{"formula": "tetragonal ordered LiZn₀.₅Cd₀.₅P", "sg": "P4̄m2, No. 115", "case": "+2% [100] uniaxial strain, lateral dimensions fixed", "xc": "HSE06@PBE", "calculated energy gap [eV]": 1.60}
{"formula": "HfO2", "sg": "P3221", "experiment": "HfO2 (monoclinic, P21/c): smallest direct gap 5.61 eV (powder, 300 K, diffuse reflectance)", "xc": "HSE06@PBE", "calculated minimum direct energy gap [eV]": 6.128}
{"formula": "tetragonal RuCuAl₂", "sg": "P4/mmm, No. 123", "xc": "DFT (PBE)", "bulk modulus K [GPa]": 156}
{"formula": "InAlN2", "sg": "Cm", "case": "+1.5% uniaxial strain along [100]", "xc": "RPBE", "V/N [Å^3/atom]": 13.5}
{"formula": "cubic Mg₂CuCd", "sg": "Fm3̄m, No. 225", "xc": "DFT (PBE)", "near-Fermi-level density of states (DOS, window half-width ≈ 0.2 eV) [states/eV per atom]": 0.285, "average Fermi velocity [10⁵ m/s]": 12.15}
{"formula": "hexagonal close-packed Os", "case": "P = 6 GPa", "xc": "DFT (PBE)", "near-Fermi-level density of states (DOS, window half-width ≈ 0.2 eV) [states/eV per atom]": 0.589, "average Fermi velocity [10⁵ m/s]": 7.815, "isotropically averaged Drude plasma energy [eV]": 8.470, "basal-plane Drude plasma energy ħω_p [eV]": 7.985, "ω_p ∥ c [eV]": 9.364, "orientationally averaged ρλ figure of merit [10⁻¹⁶ Ω m²]": 5.535}
{"formula": "monoclinic ordered Sc₀.₆In₀.₂Ga₀.₂N", "sg": "Cm, No. 8", "xc": "PET-OMat-S (machine-learned potential)", "V/N [Å^3/atom]": 11.5}
{"formula": "tetragonal NbCrN₂", "sg": "P4/mmm, No. 123", "case": "-1.5% uniaxial deformation along [100]", "xc": "HSE06 hybrid DFT", "total magnetic moment per atom [μB per atom]": 0.59}
{"formula": "monoclinic Ba₅Ni₄CO₁₃", "sg": "Pm, No. 6", "xc": "PBE+U", "total magnetic moment per atom [μB per atom]": 0.17}
{"formula": "orthorhombic CoSO₄", "sg": "Cmcm, No. 63", "case": "-1.2% equibiaxial strain in (100)", "experiment": "unstrained CoSO4 (α, Cmcm): ordered moment 3.3 μB (for Co, 4.2 K)", "xc": "DFT (PBE)", "largest local spin magnetic moment μ_spin [μ_B]": 2.504, "ΔE vs. the undeformed cell [meV atom⁻¹]": 1.270, "mean in-plane stress (negative in compression) [GPa]": -1.360}
{"formula": "monoclinic ZrTi₂GeO₈", "sg": "Cm, No. 8", "case": "shear strain of +3% between the [100] and [010] directions", "xc": "DFT-LDA", "remark": "doubtful", "CBM effective mass [m_0]": 0.99}
{"formula": "rhombohedral ordered La₂Hf₀.₅Ti₁.₅O₇", "sg": "R3̄m, No. 166", "xc": "DFT (PBE)", "remark": "doubtful", "CBM effective mass [m_0]": 1.12}
{"formula": "tetragonal Pt₂Si", "sg": "I4/mmm, No. 139", "case": "+3.6% [100] uniaxial strain, lateral dimensions fixed", "xc": "CHGNet 0.3.0 (machine-learned potential)", "softest optical mode frequency at q = 0 (negative if unstable) [cm⁻¹]": 61.64}
{"formula": "LaYAu2Bi4", "sg": "P4mm", "case": "+1% uniaxial strain along [100]", "xc": "PET-OMat-S (machine-learned potential)", "ΔE vs. the undeformed cell [meV atom⁻¹]": 0.458, "stress along the uniaxial loading direction (positive for tension) [GPa]": 0.504}
{"formula": "CdTe", "case": "+3% (111) biaxial strain, out-of-plane dimension fixed", "xc": "DFT (PBE)", "softest optical mode frequency at q = 0 (negative if unstable) [cm⁻¹]": 115.2}
{"formula": "NaCl-type ScSb", "xc": "DFT (PBEsol)", "near-Fermi-level density of states (DOS, window half-width ≈ 0.2 eV) [states/eV per atom]": 0.185, "average Fermi velocity [10⁵ m/s]": 6.805}
{"formula": "InGaSe2", "sg": "P-6m2", "xc": "PBEsol+D3(BJ)", "remark": "doubtful: it includes the strain energy of another functional's geometry", "ΔH_f [eV/atom]": -0.44}
{"formula": "O3-NaCoO2", "sg": "R-3m", "xc": "MACE-MPA-0+D3(BJ) (machine-learned potential)", "V/N [Å^3/atom]": 9.6}
{"formula": "trigonal AuCuSn₂", "sg": "P3m1, No. 156", "case": "-3.6% equibiaxial strain in (0001)", "xc": "r2SCAN meta-GGA", "V/N [Å^3/atom]": 19.9}
{"formula": "orthorhombic ordered Cd₀.₅Hg₀.₅S₀.₅Se₀.₅", "sg": "Pmm2, No. 25", "case": "+3.6% (001) biaxial strain, out-of-plane dimension fixed", "xc": "MS2", "ΔE vs. the undeformed cell [meV atom⁻¹]": 22.42, "mean in-plane stress (negative in compression) [GPa]": 3.463}
{"formula": "WMoN2", "sg": "P3m1", "case": "+0.75% uniaxial strain along [0001]", "xc": "MACE-MPA-0 (machine-learned potential)", "remark": "without LO-TO splitting", "ω_max(Γ) [cm⁻¹]": 532}
{"formula": "cubic LaAlO3", "sg": "Pm-3m", "case": "+0.8% uniaxial strain along [111]", "experiment": "unstrained LaAlO3 (Pm-3m): volume 11.08 Å³/atom (diffraction)", "xc": "PW91", "V/N [Å^3/atom]": 11.2}
{"formula": "B35 FeGe", "case": "nonmagnetic calculation", "experiment": "FeGe (P213): volume 12.89 Å³/atom (diffraction)", "xc": "TPSS", "V/N [Å^3/atom]": 13.8}
{"formula": "tetragonal Ni₃Os", "sg": "I4/mmm, No. 139", "case": "keeping the Ni₃Fe lattice", "xc": "DFT (PBE)", "mean distance to the closest neighbouring atom [Å]": 2.503, "⟨d_NN⟩ (Os site, 12-fold coordination) [Å]": 2.504}
{"formula": "CdZnSSe", "sg": "R3m", "xc": "DFT (PBEsol)", "harmonic average of the effective mass of holes over crystal directions [m_0]": 0.239}
{"formula": "monoclinic ordered TiI₁.₅Br₁.₅", "sg": "Pm, No. 6", "case": "keeping the Zr₂I₃Br₃ lattice", "xc": "PBE+D3(BJ)", "near-Fermi-level density of states (DOS, window half-width ≈ 0.2 eV) [states/eV per atom]": 0.848, "near-E_F spin polarization [%]": 77.74, "largest local spin magnetic moment μ_spin [μ_B]": 0.406}
{"formula": "monoclinic ordered CsSnCl₁.₅Br₁.₅", "sg": "Cm, No. 8", "xc": "DFT-LDA", "remark": "without LO-TO splitting", "ω_max(Γ) [cm⁻¹]": 212}
{"formula": "gray tin (Sn)", "experiment": "C11 69 GPa (inelastic neutron scattering), C12 29.3 GPa (gray tin), C44 36.2 GPa (inelastic neutron scattering); Sn (tetragonal, I41/amd): Poisson's ratio 0.33 (298 K); Sn (β (tetragonal), I41/amd): shear modulus 20.6 GPa, Young's modulus 44 GPa", "xc": "rVV10", "shear modulus (VRH average) [GPa]": 18.43, "polycrystalline Young's modulus (Hill) [GPa]": 47.07, "C11 [GPa]": 52.12, "C12 [GPa]": 26.79, "C44 [GPa]": 23.69, "Poisson's ratio (Hill)": 0.277}
{"formula": "rhombohedral Mg₆CuO₇", "sg": "R3̄m, No. 166", "xc": "DFT (PBEsol)", "remark": "doubtful", "near-Fermi-level density of states (DOS, window half-width ≈ 0.4 eV) [states/eV per atom]": 0.192, "near-E_F spin polarization [%]": -92.34}
{"formula": "SrZrN2", "sg": "R-3m", "case": "-2.4% biaxial strain in the (0001) plane", "xc": "DFT-LDA", "remark": "without LO-TO splitting", "ω_max(Γ) [cm⁻¹]": 629}
{"formula": "brookite TiO2", "sg": "Pbca", "case": "+1.6% biaxial strain in the (010) plane", "xc": "DFT (PBE)", "ΔE vs. the undeformed cell [meV atom⁻¹]": 4.332, "mean in-plane stress (negative in compression) [GPa]": 4.087}
{"formula": "MgTiCo6C2", "sg": "P4/mmm", "case": "+2% uniaxial strain along [100]", "xc": "DFT (PBEsol)", "ΔE vs. the undeformed cell [meV atom⁻¹]": 4.777, "stress along the uniaxial loading direction (positive for tension) [GPa]": 7.331}